compound & symmetry & system & lab value & method & remark & result \\
\hline
HgLuOS & No. 67 & - & - & LDA (VWN) & - & density of states within about 0.2 eV of the Fermi level 0.667 states/eV per atom \\
SnGeSi6 & R3m & - & - & PET-MAD-S 1.6 (machine-learned potential) & - & formation energy 0.1 eV per atom \\
AgRhCu3 & P2/m & - & - & PBEsol & - & mean distance from Rh to its 12 nearest neighbours 2.694 Å; mean distance from Ag to its 12 nearest neighbours 2.702 Å \\
Cu$_4$Zr$_6$TiSc & No. 107 & (001) biaxial strain, ε$_∥$ = +2.4%, ε$_⊥$ = 0 & - & HSE06 & - & theoretical band gap 0.0 eV \\
Fe$_2$Na$_2$OSe$_2$ & No. 139 & - & - & r2SCAN & without LO-TO splitting & highest zone-center phonon 449 cm⁻¹ \\
Ga$_3$InBAs$_5$ & No. 8 & - & - & PET-MAD-S 1.6 (machine-learned potential) & - & volume 22 Å³ per atom \\
HfSiC$_2$ & No. 186 & at a pressure of 2.5 GPa & - & r2SCAN & - & volume 13 Å³ per atom \\
GaLa$_3$Mg$_2$ & No. 65 & - & - & PBEsol & - & shear modulus (Hill average) 22.76 GPa; Young's modulus (Hill average) 57.67 GPa; Drude plasma energy (mean over directions) 2.723 eV; resistivity times mean free path, ρλ (mean over directions) 19.44 10⁻¹⁶ Ω m²; Poisson's ratio (Hill average) 0.267; longitudinal speed of sound in a polycrystal 3.694 km/s \\
CaNaAt$_3$ & No. 194 & at a pressure of 1 GPa & - & r2SCAN & - & lattice constant a 8.360 Å; lattice constant c 7.437 Å; density 5.113 g/cm³; mean distance to the nearest neighbour 3.362 Å; shortest distance from At to its first shell of neighbours 3.157 Å; longest distance from At to its first shell of neighbours 3.157 Å \\
Zn$_3$V & No. 194 & - & - & PBEsol & - & theoretical band gap 0.0 eV \\
Sn$_3$SbO$_4$F$_3$ & No. 146 & - & - & PBEsol & - & volume 18 Å³ per atom \\
Cr$_2$TaN & No. 65 & - & - & PBEsol & - & formation energy -0.5 eV per atom \\
Mo$_2$LaSi$_2$C & No. 123 & ε = +2.4% along [110], all other strain components zero & - & vdW-DF3-opt2 & - & density of states within about 0.2 eV of the Fermi level 0.482 states/eV per atom; energy relative to the unstrained cell 8.758 meV/atom; uniaxial stress, positive in tension 7.116 GPa \\
Sn$_8$Rh$_3$Ru & No. 89 & - & - & r2SCAN & - & volume 20 Å³ per atom \\
CaAgIn2 & R3m & - & - & PBEsol & - & density of states within about 0.2 eV of the Fermi level 0.381 states/eV per atom; mean Fermi velocity 7.549 10⁵ m/s; shear modulus (Hill average) 19.35 GPa; Young's modulus (Hill average) 50.82 GPa; elastic constant C11 89.69 GPa; elastic constant C12 46.58 GPa \\
MoV$_3$ & No. 12 & - & - & HSE06 & - & theoretical band gap 0.0 eV \\
TlAuMg$_4$ & No. 97 & - & - & HSE06 & - & lowest optical phonon at the zone centre (negative if imaginary) 50.14 cm⁻¹ \\
GaSc$_3$LuN$_5$ & No. 160 & - & - & PBEsol & - & lowest optical phonon at the zone centre (negative if imaginary) 79.98 cm⁻¹ \\
PdLaSi & No. 187 & ε_[1$\bar{1}$00] = +1.2%, uniaxial & - & AM05 & - & density of states within about 0.2 eV of the Fermi level 0.818 states/eV per atom; mean Fermi velocity 3.559 10⁵ m/s; energy relative to the unstrained cell 0.799 meV/atom; uniaxial stress, positive in tension 0.842 GPa \\
δ-Ni$_2$Al$_3$ & - & ε = -3% along [11$\bar{2}$0], all other strain components zero & - & r2SCAN & - & mean distance to the nearest neighbour 2.395 Å; shortest distance from Ni to its first shell of neighbours 2.374 Å; longest distance from Ni to its first shell of neighbours 2.728 Å \\
Zn$_3$Pd$_2$Sc & No. 99 & - & - & MACE-MPA-0 (machine-learned potential) & - & bulk modulus 85 GPa \\
SiSe$_2$ & No. 136 & - & SiSe2 (Ibam): volume = 28.28 Å³/atom (diffraction) & MACE-MPA-0 (machine-learned potential) & - & volume 24 Å³ per atom \\
SrSb$_2$SnO$_6$ & No. 146 & - & - & PBEsol & - & density 5.337 g/cm³; mean distance to the nearest neighbour 2.067 Å; lattice constant a 6.016 Å; lattice constant c 16.25 Å; mean distance from Sb to its 6 nearest neighbours 2.492 Å \\
In2Ga4SbP5 & Cm & - & - & r2SCAN & - & volume 23 Å³ per atom \\